Calculated properties

formula  space group  system  functional  result  measured
ordered Hf0.375Ti0.625Si  No. 25  under an applied pressure of 10 GPa  r²SCAN  a 3.667 angstrom; lattice constant b 7.602 angstrom; unit-cell parameter c 8.320 angstrom; ρ 7.156 g cm⁻³; average nearest-neighbor distance 2.628 angstrom; shortest center-to-vertex distance in the Hf coordination polyhedron 2.656 angstrom  -
copper manganese arsenide CuMnAs  No. 25  -  GGA-PBEsol  a 3.625 angstrom; lattice constant b 3.742 angstrom; unit-cell parameter c 6.041 angstrom; ρ 7.838 g cm⁻³; average nearest-neighbor distance 2.442 angstrom; shortest center-to-vertex distance in the As coordination polyhedron 2.418 angstrom  -
strontium hafnium tin oxide Sr2HfSnO6  No. 123  under an applied pressure of 4 GPa  GGA-PBEsol  a 4.065 angstrom; unit-cell parameter c 8.070 angstrom; ρ 7.079 g cm⁻³; average nearest-neighbor distance 2.184 angstrom; shortest center-to-vertex distance in the Hf coordination polyhedron 2.033 angstrom; longest Hf–X distance (X = first-shell neighbor) 2.037 angstrom  -
intermetallic WPtNi  No. 44  -  GGA-PBEsol  a 2.714 angstrom; lattice constant b 3.761 angstrom; unit-cell parameter c 7.988 angstrom; ρ 17.82 g cm⁻³; average nearest-neighbor distance 2.625 angstrom; shortest center-to-vertex distance in the Pt coordination polyhedron 2.617 angstrom  -
hafnium tin sulfide HfSnS4  No. 115  -  GGA-PBEsol  a 4.323 angstrom; unit-cell parameter c 6.683 angstrom; ρ 5.657 g cm⁻³; average nearest-neighbor distance 2.497 angstrom  -
titanium rhenium telluride TiReTe4  No. 187  under an applied pressure of 4 GPa  rev-vdW-DF2  a 3.599 angstrom; unit-cell parameter c 12.94 angstrom; ρ 8.518 g cm⁻³; average nearest-neighbor distance 2.716 angstrom  -
lead tin niobium oxide Pb2SnNb3O9  No. 164  -  r²SCAN  a 5.748 angstrom; unit-cell parameter c 6.983 angstrom; ρ 7.944 g cm⁻³; average nearest-neighbor distance 2.191 angstrom  -
zinkosite (ZnSO4)  -  (100) plane strained biaxially by -1%  GGA-PBE  a 8.762 angstrom; lattice constant b 6.766 angstrom; unit-cell parameter c 4.797 angstrom; ρ 3.771 g cm⁻³; average nearest-neighbor distance 1.572 angstrom; shortest center-to-vertex distance in the Zn coordination polyhedron 1.991 angstrom  ZnSO4 (Pnma): a = 8.588, b = 6.74, c = 4.77 Å (298 K, X-ray powder diffraction, on the paper's own axes); unstrained ZnSO4 (Pnma): density = 3.8 g/cm³
intermetallic MgAg  No. 166  -  GGA-PBEsol  a 3.012 angstrom; unit-cell parameter c 13.80 angstrom; ρ 6.075 g cm⁻³; average nearest-neighbor distance 2.883 angstrom  MgAg (beta', Pm-3m): density = 6.05 g/cm³ (single crystal, 250 K)
Cs2Tl2Br3Cl3  No. 42  -0.8% uniaxial strain parallel to [010]  r²SCAN  a 11.20 angstrom; lattice constant b 11.58 angstrom; unit-cell parameter c 11.46 angstrom; ρ 4.561 g cm⁻³; average nearest-neighbor distance 2.961 angstrom; shortest center-to-vertex distance in the Cl coordination polyhedron 2.625 angstrom  -
NbMo3S7Se  No. 156  (0001) plane strained biaxially by +1%  PBE+D3(BJ)  a 3.234 angstrom; unit-cell parameter c 24.05 angstrom; ρ 5.214 g cm⁻³; average nearest-neighbor distance 2.434 angstrom; shortest center-to-vertex distance in the Nb coordination polyhedron 2.450 angstrom; longest Nb–X distance (X = first-shell neighbor) 2.451 angstrom  -
yttrium scandium indium nitride Y6ScInN8  No. 12  +2.4% uniaxial strain parallel to [001]  DFT-LDA  a 21.80 angstrom; lattice constant b 3.349 angstrom; unit-cell parameter c 5.983 angstrom; ρ 6.154 g cm⁻³; average nearest-neighbor distance 2.351 angstrom; shortest center-to-vertex distance in the N coordination polyhedron 2.285 angstrom  -
Pb2HfSnO6  Pmm2  +3.6% biaxial strain in the (001) plane  GGA-PBEsol  a 4.244 angstrom; lattice constant b 8.440 angstrom; unit-cell parameter c 4.064 angstrom; ρ 9.211 g cm⁻³; average nearest-neighbor distance 2.155 angstrom; shortest center-to-vertex distance in the O coordination polyhedron 1.982 angstrom  -
Cd3SeTe2  No. 44  under an applied pressure of 8 GPa  GGA-PBEsol  a 4.312 angstrom; lattice constant b 12.91 angstrom; unit-cell parameter c 6.020 angstrom; ρ 6.653 g cm⁻³; average nearest-neighbor distance 2.577 angstrom; shortest center-to-vertex distance in the Se coordination polyhedron 2.523 angstrom  -
titanium tantalum aluminum carbide Ti3Ta3Al2C4  No. 164  -  GGA-PBE  a 3.097 angstrom; unit-cell parameter c 18.93 angstrom; ρ 8.324 g cm⁻³; average nearest-neighbor distance 2.272 angstrom; shortest center-to-vertex distance in the C coordination polyhedron 2.087 angstrom; longest C–X distance (X = first-shell neighbor) 2.225 angstrom  -
ordered Sn0.5Si0.5O2  No. 4  (010) plane strained biaxially by -1%  GGA-PBEsol  a 5.277 angstrom; lattice constant b 4.247 angstrom; unit-cell parameter c 7.729 angstrom; ρ 4.042 g cm⁻³; average nearest-neighbor distance 1.744 angstrom; shortest center-to-vertex distance in the Si coordination polyhedron 1.623 angstrom  -
barium calcium copper oxide BaCaCu2O4  No. 38  under an applied pressure of 4 GPa  GGA-PBE  a 3.970 angstrom; lattice constant b 3.625 angstrom; unit-cell parameter c 16.22 angstrom; ρ 5.242 g cm⁻³; average nearest-neighbor distance 2.049 angstrom; shortest center-to-vertex distance in the Ca coordination polyhedron 2.430 angstrom  -
lithium bismuth zirconium selenide LiBiZr2Se6  No. 25  under an applied pressure of 1 GPa  GGA-PBEsol  a 5.112 angstrom; lattice constant b 10.28 angstrom; unit-cell parameter c 5.282 angstrom; ρ 5.217 g cm⁻³; average nearest-neighbor distance 2.574 angstrom; shortest center-to-vertex distance in the Bi coordination polyhedron 2.784 angstrom  -
intermetallic NiCu7In4  No. 164  under an applied pressure of 12 GPa  r²SCAN  a 4.208 angstrom; unit-cell parameter c 10.54 angstrom; ρ 9.896 g cm⁻³; average nearest-neighbor distance 2.560 angstrom; shortest center-to-vertex distance in the Cu coordination polyhedron 2.531 angstrom; longest Cu–X distance (X = first-shell neighbor) 3.005 angstrom  -
α-NaAlO2  -  -  GGA-PBE  a 2.900 angstrom; unit-cell parameter c 16.08 angstrom; ρ 3.487 g cm⁻³; average nearest-neighbor distance 2.058 angstrom; shortest center-to-vertex distance in the Al coordination polyhedron 1.956 angstrom; longest Al–X distance (X = first-shell neighbor) 1.956 angstrom  a = 2.868, c = 15.88 Å (α-NaFeO2 type, high-pressure form, synthesised at 110 kbar and 900 C), density = 3.61 g/cm³ (α-NaFeO2 type, high-pressure form, synthesised at 110 kbar and 900 C)
NbSeTe  No. 156  (0001) plane strained biaxially by +0.75%  PBE+D3(BJ)  a 3.539 angstrom; unit-cell parameter c 25.39 angstrom; ρ 7.224 g cm⁻³; average nearest-neighbor distance 2.675 angstrom; shortest center-to-vertex distance in the Nb coordination polyhedron 2.592 angstrom; longest Nb–X distance (X = first-shell neighbor) 2.796 angstrom  -
sodium iron aluminum silicide NaFe3AlSi  No. 71  -  GGA-PBE  a 5.036 angstrom; lattice constant b 7.920 angstrom; unit-cell parameter c 8.865 angstrom  -
MoReS4  P-6m2  at 2 GPa  rev-vdW-DF2  a 3.140 angstrom; unit-cell parameter c 11.92 angstrom; ρ 6.696 g cm⁻³; average nearest-neighbor distance 2.403 angstrom  -
hafnium tantalum niobium nitride HfTaNb2N4  No. 12  +2% uniaxial strain parallel to [100]  GGA-PBE  a 10.61 angstrom; lattice constant b 3.122 angstrom; unit-cell parameter c 5.451 angstrom; ρ 11.21 g cm⁻³; average nearest-neighbor distance 2.193 angstrom; shortest center-to-vertex distance in the N coordination polyhedron 2.165 angstrom  -
InAlN2  P3m1  -  GGA-PBE  a 3.344 angstrom; unit-cell parameter c 21.92 angstrom; ρ 5.314 g cm⁻³; average nearest-neighbor distance 1.986 angstrom; shortest center-to-vertex distance in the Al coordination polyhedron 1.880 angstrom; longest Al–X distance (X = first-shell neighbor) 2.007 angstrom  -
intermetallic Fe2Co4InAl  No. 166  -  GGA-PBEsol  a 4.059 angstrom; unit-cell parameter c 20.08 angstrom; ρ 8.507 g cm⁻³; average nearest-neighbor distance 2.409 angstrom; shortest center-to-vertex distance in the Co coordination polyhedron 2.390 angstrom; longest Co–X distance (X = first-shell neighbor) 3.021 angstrom  -
TiWSn4  Fdd2  +1.5% biaxial strain in the (001) plane  GGA-PBEsol  a 5.626 angstrom; lattice constant b 9.699 angstrom; unit-cell parameter c 18.66 angstrom; ρ 9.216 g cm⁻³; average nearest-neighbor distance 2.830 angstrom; shortest center-to-vertex distance in the W coordination polyhedron 2.804 angstrom  -
calcium zinc phosphide CaZn2P2  No. 164  -  GGA-PBEsol  a 3.986 angstrom; unit-cell parameter c 6.735 angstrom; ρ 4.172 g cm⁻³; average nearest-neighbor distance 2.506 angstrom; shortest center-to-vertex distance in the P coordination polyhedron 2.408 angstrom; longest P–X distance (X = first-shell neighbor) 2.500 angstrom  a = 4.038, c = 6.836 Å (diffraction)
NbSiC2  No. 115  -  GGA-PBE  a 3.215 angstrom; unit-cell parameter c 4.829 angstrom; ρ 4.824 g cm⁻³; average nearest-neighbor distance 1.973 angstrom  -
ordered SnS0.5Se0.5  No. 166  (10-10) plane strained biaxially by -1%  GGA-PBE  a 4.229 angstrom; unit-cell parameter c 20.41 angstrom; ρ 5.545 g cm⁻³; average nearest-neighbor distance 2.941 angstrom; shortest center-to-vertex distance in the Se coordination polyhedron 3.005 angstrom; longest Se–X distance (X = first-shell neighbor) 3.012 angstrom  -
hafnium zirconium niobium oxide HfZr2NbO8  No. 25  -0.8% uniaxial strain parallel to [001]  GGA-PBE  a 3.604 angstrom; lattice constant b 3.604 angstrom; unit-cell parameter c 10.35 angstrom; ρ 7.185 g cm⁻³; average nearest-neighbor distance 2.069 angstrom; shortest center-to-vertex distance in the Hf coordination polyhedron 2.070 angstrom  -
titanium vanadium oxide TiVO4  No. 8  -  GGA-PBE  a 12.12 angstrom; lattice constant b 3.750 angstrom; unit-cell parameter c 6.539 angstrom; ρ 3.798 g cm⁻³; average nearest-neighbor distance 1.833 angstrom; conventional unit-cell parameter β 106.7 degrees  -